DFT results

Task: estimate the HSE06 result for Ca1 Pt1 Si1 (P2₁3) (remark: doubtful: it includes the strain energy of another functional's geometry).
Answer: formation enthalpy -1.05 eV atom⁻¹

Q: What does HSE06 give for the (101̄0) surface of Ni3 Zn2 Zr1 (P3̄m1) (film 3.6 angstroms in thickness)?
A: The calculated band gap is 0.00 eV.

Q: What does HSE06 give for Ag1 Al1 O8 Se2 (C2/m)?
A: The formation enthalpy is -1.12 eV atom⁻¹.

Q: What does N12 give for Ge1 Ni2 Pd1 Pt1 Si1 (P2₁/m) (remark: doubtful: it includes the strain energy of another functional's geometry)?
A: The formation enthalpy is -0.70 eV atom⁻¹.

Task: estimate the PET-OMat-S (machine-learned potential) result for Bi3 S2 Sb1 Se2 Te2 (Pm) (remark: doubtful: it includes the strain energy of another functional's geometry).
Answer: formation enthalpy -0.27 eV atom⁻¹

Q: What does AM05 give for P substituting for O (6-fold site) in A-type Y2O3 (P-3m1) (1 in 18)?
A: The net spin magnetisation per cell is 1 Bohr magnetons.

Task: estimate the HSE06 result for a neutral He interstitial in BaPt4In (F-43m) (24-atom cell).
Answer: D(E) averaged from about 0.4 eV below to about 0.4 eV above E_F 0.275 states/eV per atom

Q: What does SG4 give for neutral antisite C on the N sublattice (site 3 of 3) in C2 Hf4 N3 Zr1 (I4mm) (50-atom supercell, elemental reference states) (remark: doubtful: it includes the strain energy of another functional's geometry)?
A: The defect formation enthalpy ΔH_f is 1.44 eV.

Q: What does HSE06 give for a neutral vacant As site in As2 Au3 K3 (R3̄m) (32-atom supercell, elemental reference states) (remark: doubtful: it includes the strain energy of another functional's geometry)?
A: The defect formation enthalpy ΔH_f is 2.56 eV.

Q: What does HSE12+SOC give for a neutral O interstitial in Ca2 Ga1 Ir2 Si1 (P4mm) (periodic cell with 24 atoms)?
A: The D(E) averaged from about 0.4 eV below to about 0.4 eV above E_F is 0.288 states/eV per atom.

Task: estimate the r2SCAN result for In9 La1 Y2 (P4/mmm).
Answer: D(E) averaged from about 0.4 eV below to about 0.4 eV above E_F 0.421 states/eV per atom

Q: What does r2SCAN+D3(BJ) give for the (1 0 0) surface of Cl5 Cs2 F1 Ir1 (I4mm) (film 3.6 angstroms in thickness)?
A: The calculated band gap is 0.41 eV.

Q: What does HSE06 give for a neutral vacant O site (site 2 of 4) in Ge2 O7 Sc1 Y1 (C2) (periodic cell with 33 atoms)?
A: The calculated widest DOS gap near the Fermi level E_F is 4.541 eV and the calculated E_LUMO − E_HOMO is 4.541 eV.

Q: What does HSE06 give for Co1 Rh1 W1 (Imm2)?
A: The magnetization M is 0.61 μB/atom.

Q: What does r2SCAN give for Hg substituting for Ga in In3GaSe4 (Pmm2) (1 in 4) (remark: doubtful: the moment doesn't fit the electron count, so bands are partly filled on this k-mesh)?
A: The net spin magnetisation per cell is 0.556 Bohr magnetons and the largest atomic spin magnetic moment is 0.035 Bohr magnetons.

Q: What does mTASK give for the (0 0 1) surface of MoSi2-type OsAl₂ (film 4.1 angstroms in thickness) (remark: doubtful)?
A: The vacuum work function is 3.06 eV.

Task: estimate the optB88-vdW result for the (1 0 0) surface of Pt1 Se1 Sn1 (Pca2₁) (film 12.5 angstroms in thickness) (remark: doubtful: it includes the strain energy of another functional's geometry).
Answer: E_surf 1.15 J/m2

Task: estimate the r2SCAN+rVV10 result for Cu1 Ni2 P3 V18 (P3) (remark: doubtful: it includes the strain energy of another functional's geometry).
Answer: formation enthalpy -0.39 eV atom⁻¹

Task: estimate the rMS-RPBEl result for the (101̄1) surface of AlB2-type magnesium diboride (film 6.3 angstroms in thickness).
Answer: D(E) averaged from about 0.2 eV below to about 0.2 eV above E_F 0.351 states/eV per atom

Task: estimate the LDA result for the (1 1 0) surface of Ir1 Ni4 (I4/m) (film 11.9 angstroms in thickness).
Answer: D(E) averaged from about 0.2 eV below to about 0.2 eV above E_F 1.897 states/eV per atom

Q: What does HSE06 give for the (1 1 0) surface of In1 Ir2 Mg1 (Fm3̄m) (film 11.1 angstroms in thickness) (remark: doubtful: it includes the strain energy of another functional's geometry)?
A: The E_surf is 1.88 J/m2.

Q: What does r2SCAN give for a neutral Mo vacancy (site 7 of 8) in Ta3WMo8 (P1) (24-atom cell)?
A: The D(E) averaged from about 0.4 eV below to about 0.4 eV above E_F is 0.621 states/eV per atom.

Task: estimate the SevenNet-l3i5 (machine-learned potential) result for CdSn5Te6 (C2/m).
Answer: V/N 32.2 Å³ per atom

Task: estimate the HSE06 result for a substitutional Nb impurity at the Y site in M'-yttrium orthotantalate (site fraction 1/4).
Answer: calculated widest DOS gap near the Fermi level E_F 3.247 eV, calculated E_LUMO − E_HOMO 1.767 eV, net spin magnetisation per cell 2 Bohr magnetons and largest atomic spin magnetic moment 1.511 Bohr magnetons
Experimentally, undoped YTaO4 (P2/c) has a band gap of 5.1 eV (powder, absorption edge and luminescence excitation).